Calculated properties

Within HSE06, lanthanum copper oxyselenide (space group P4/nmm, tetragonal) is found to have a volume of 18.2 A^3/atom. As measured, it has a volume of 18.19 Å³/atom (diffraction).
RbSbO2 (space group C2/c, monoclinic) was studied in TPSS, where its calculated electronic band gap equals 2.33 eV.
KAg2SbSe4 (space group I-42m) (-1% biaxial strain in the (100) plane) was studied in HISS, where its volume equals 29.1 A^3/atom.
CuAg3 (space group Pm-3m, cubic) was studied in rMS-RPBEl, where its ΔEf equals 0.07 eV/atom.
Within r2SCAN+D3(BJ), NbMo3S2Se6 (space group P3m1, trigonal) is found to have a volume of 20.2 A^3/atom.
Li2ThSnSe4 (space group P2/m, monoclinic) was studied in PET-MAD-S 1.6 (machine-learned potential), where its volume equals 24.6 A^3/atom.
B2NP (space group I-42d) (-2% uniaxial strain along [100]) was studied in r2SCAN, where its lowest zone-centre optic mode frequency (negative when imaginary) equals 412.6 cm^-1, its orientation-averaged phonon thermal conductivity at room temperature equals 200.5 W m⁻¹ K⁻¹, its lattice thermal conductivity κ⊥ (normal to c) at room temperature equals 207.4 W m⁻¹ K⁻¹, its c-axis lattice thermal conductivity at room temperature equals 186.6 W m⁻¹ K⁻¹ and its mean κ_lat of the monoisotopic crystal at room temperature equals 216.2 W m⁻¹ K⁻¹.
Within MACE-MPA-0 (machine-learned potential), ScPdSi (space group P-62m, hexagonal) is found to have a c44 of 87.06 GPa, a Voigt-Reuss-Hill Poisson ratio ν_VRH of 0.270, a longitudinal wave speed cL in a polycrystal of 5.920 km/s, a transverse wave speed cT in a polycrystalline solid of 3.324 km/s and a Debye temperature from elastic constants of 432.0 K. In experiments on ScPdSi (orthorhombic TiNiSi type, Pnma), the Debye temperature is 354 K (calorimetric, heat capacity).